HSE06+D3(BJ) run on Sb2TeSeS [C2/m] finished: calculated band-gap energy = 0.25 eV
r2SCAN+D3(BJ) run on LuScH2Br4 [P-62m] finished: calculated band-gap energy = 3.15 eV
DD-r2SCANH run on AuAgC4N4 [P2/c] finished: calculated band-gap energy = 5.33 eV
HSE06 run on OsRuRh8 [P2/m], -3% biaxial strain in the (100) plane, other dimensions held finished: calculated band-gap energy = 0.00 eV
HSE06 run on GeHf4S7Se3 [P3m1] finished: calculated band-gap energy = 0.59 eV
LDA run on Nb2Ni [I4/mcm] finished: calculated band-gap energy = 0.00 eV
PBEsol run on SmMn2Sn2 [I4/mmm] (remark: not the ground state) finished: calculated band-gap energy = 0.00 eV
HSE12 run on CdClI [P21/m], +1.2% [001] uniaxial strain finished: calculated band-gap energy = 3.74 eV
HSE06 run on SnO [Pca21], +3% uniaxial strain along [100], other dimensions held finished: calculated band-gap energy = 2.24 eV [measured: unstrained SnO (P4/nmm): band gap = 0.7 eV]
DD-RSH-CAM run on C14H4Br10 [P-1], at 1 GPa finished: calculated band-gap energy = 4.73 eV
OFR2 run on V5Ni [P63/mmc] finished: calculated band-gap energy = 0.00 eV
DSH run on Ga2S2Te [I41md], -0.5% [100] uniaxial strain finished: calculated band-gap energy = 3.48 eV
PBE0-1/3 run on Ba2ZrS2Te2 [I4/mmm], +3% uniaxial strain along [001], other dimensions held finished: calculated band-gap energy = 1.76 eV
r2SCAN+D3(BJ) run on Hf2VSe4Te2 [C2/m] finished: calculated band-gap energy = 0.00 eV
HSE06 run on BaEu2Cu6Al3 [C2/m] finished: calculated band-gap energy = 0.00 eV
HSE06 run on ordered Cs0.5Li0.5Hg2Bi [P3m1], same cell size and shape as CsNa4LiBi2 finished: calculated band-gap energy = 0.00 eV